DFT results

| formula | symmetry | method | result | expt. |
|---|---|---|---|---|
| TiSiN2F | R3m | r²SCAN+rVV10, for the best-conducting or the mean polarisation | first plasmon energy Ep (best-conducting or mean polarisation) 1.70 eV | - |
| cadmium thiogallate (CdGa2S4) | - | r²SCAN, averaged at 300 K | average hole effective mass 1.33 m_e | hole mass 0.59 m_e (single crystal, 10 K, analysis of measured exciton spectra) |